zinc-blende CdTe in F-43m by PBEsol on HSE06 bands with spin–orbit coupling → electron mobility averaged over all directions at 300 K 1292 cm2/V·s, p-type carrier mobility at 300 K (orientational average) 102.8 cm2/V·s; vs experiment: electron mobility = 1050 cm²/(V s) (300 K, undoped), hole mobility = 100 cm²/(V s) (295 K)
AlBP2 in P3m1, #156 by PBEsol on HSE06 bands with spin–orbit coupling → electron mobility averaged over all directions at 300 K 607.6 cm2/V·s, ab-plane electron mobility μ_e at T = 300 K 542.4 cm2/V·s, electron mobility (∥ c, 300 K) 738.0 cm2/V·s, mean μ_e in the strained plane at 300 K 640.2 cm2/V·s, μ_e at 300 K (⊥ strained plane) 542.4 cm2/V·s, p-type carrier mobility at 300 K (orientational average) 272.2 cm2/V·s
Al2GaN3 in I4/mmm, #139, under biaxial strain of -0.75% in the (100) plane by PBEsol on HSE06 bands with spin–orbit coupling → electron mobility averaged over all directions at 300 K 332.4 cm2/V·s, mean μ_e in the strained plane at 300 K 318.8 cm2/V·s, μ_e at 300 K (⊥ strained plane) 359.7 cm2/V·s, p-type carrier mobility at 300 K (orientational average) 145.6 cm2/V·s, μ_h (strain-plane average, 300 K) 152.7 cm2/V·s, 300 K hole mobility in the direction normal to the strained plane 131.4 cm2/V·s
zincblende aluminum arsenide in F-43m, #216 by PBEsol on HSE06 bands with spin–orbit coupling → electron mobility averaged over all directions at 300 K 457.4 cm2/V·s, mean μ_e in the strained plane at 300 K 457.4 cm2/V·s, μ_e at 300 K (⊥ strained plane) 457.4 cm2/V·s, p-type carrier mobility at 300 K (orientational average) 187.7 cm2/V·s, μ_h (strain-plane average, 300 K) 187.7 cm2/V·s, 300 K hole mobility in the direction normal to the strained plane 187.7 cm2/V·s; vs experiment: electron mobility = 180 cm²/(V s) (cubic, 300 K), hole mobility = 200 cm²/(V s) (zincblende, 300 K, intrinsic)
AlSb in F-43m, +0.5% biaxial strain in the (001) plane by PBEsol on HSE06 bands with spin–orbit coupling → electron mobility averaged over all directions at 300 K 452.4 cm2/V·s, mean μ_e in the strained plane at 300 K 595.7 cm2/V·s, μ_e at 300 K (⊥ strained plane) 165.7 cm2/V·s, p-type carrier mobility at 300 K (orientational average) 515.5 cm2/V·s, μ_h (strain-plane average, 300 K) 486.1 cm2/V·s, 300 K hole mobility in the direction normal to the strained plane 574.3 cm2/V·s; vs experiment: AlSb (F-43m): hole mobility = 450 cm²/(V s) (8.9e+14 carriers per cm³, 295 K, Hall mobility, room-temperature Hall measurement); unstrained AlSb (F-43m): electron mobility = 200 cm²/(V s) (295 K, Hall mobility)
wurtzite GaN in P63mc, -1.6% biaxial strain in the (11-20) plane by PBEsol on HSE06 bands with spin–orbit coupling → electron mobility averaged over all directions at 300 K 1419 cm2/V·s, mean μ_e in the strained plane at 300 K 1352 cm2/V·s, μ_e at 300 K (⊥ strained plane) 1554 cm2/V·s, p-type carrier mobility at 300 K (orientational average) 88.68 cm2/V·s, μ_h (strain-plane average, 300 K) 103.3 cm2/V·s, 300 K hole mobility in the direction normal to the strained plane 59.50 cm2/V·s; vs experiment: unstrained GaN (P63mc): electron mobility = 1300 cm²/(V s) (bulk); unstrained GaN (wurtzite, P63mc): hole mobility = 30 cm²/(V s)
zinc-blende BP in F-43m, -0.75% uniaxial strain along [111] by PBEsol on HSE06 bands with spin–orbit coupling → electron mobility averaged over all directions at 300 K 1295 cm2/V·s, electron mobility parallel to the applied stress at 300 K 1198 cm2/V·s, mean transverse electron mobility (⊥ to the loading axis, 300 K) 1343 cm2/V·s, p-type carrier mobility at 300 K (orientational average) 1883 cm2/V·s, hole mobility parallel to the applied stress at 300 K 4011 cm2/V·s, average hole mobility perpendicular to the stress at 300 K 819.3 cm2/V·s; vs experiment: unstrained BP (F-43m): electron mobility = 120 cm²/(V s) (300 K, drift mobility, purest material); unstrained BP (zincblende, F-43m): hole mobility = 500 cm²/(V s) (300 K, heavy holes)
TiSi2C3 in I-4m2, +2% biaxial strain in the (001) plane by PBEsol on HSE06 bands with spin–orbit coupling → electron mobility averaged over all directions at 300 K 115.3 cm2/V·s, mean μ_e in the strained plane at 300 K 164.0 cm2/V·s
boron nitride in F-43m, #216 by PBEsol on HSE06 bands with spin–orbit coupling → electron mobility averaged over all directions at 300 K 1141 cm2/V·s, mean μ_e in the strained plane at 300 K 1141 cm2/V·s, μ_e at 300 K (⊥ strained plane) 1141 cm2/V·s, p-type carrier mobility at 300 K (orientational average) 345.0 cm2/V·s, μ_h (strain-plane average, 300 K) 345.0 cm2/V·s, 300 K hole mobility in the direction normal to the strained plane 345.0 cm2/V·s; vs experiment: electron mobility = 200 cm²/(V s) (cubic, 300 K), hole mobility = 500 cm²/(V s) (cubic, 5e+18 carriers per cm³, Hall mobility, p-type)
B1 strontium selenide, applied [001]–[110] shear of +2.25% by PBEsol on HSE06 bands with spin–orbit coupling → electron mobility averaged over all directions at 300 K 53.74 cm2/V·s
silicon carbide in P3m1, #156, under biaxial strain of +1.5% in the (0001) plane by PBEsol on HSE06 bands with spin–orbit coupling → electron mobility averaged over all directions at 300 K 693.9 cm2/V·s, mean μ_e in the strained plane at 300 K 584.2 cm2/V·s, μ_e at 300 K (⊥ strained plane) 913.1 cm2/V·s, p-type carrier mobility at 300 K (orientational average) 114.5 cm2/V·s, μ_h (strain-plane average, 300 K) 169.9 cm2/V·s, 300 K hole mobility in the direction normal to the strained plane 3.777 cm2/V·s; vs experiment: unstrained SiC (4-layer polytype, P63mc): electron mobility = 900 cm²/(V s) (300 K, handbook's upper value for pure samples); unstrained SiC (4H, P63mc): hole mobility = 115 cm²/(V s) (298 K)
AlBN2 in R3m, #160 by PBEsol on HSE06 bands with spin–orbit coupling → electron mobility averaged over all directions at 300 K 268.1 cm2/V·s, ab-plane electron mobility μ_e at T = 300 K 219.1 cm2/V·s, electron mobility (∥ c, 300 K) 366.1 cm2/V·s, mean μ_e in the strained plane at 300 K 219.1 cm2/V·s, μ_e at 300 K (⊥ strained plane) 366.1 cm2/V·s, p-type carrier mobility at 300 K (orientational average) 38.45 cm2/V·s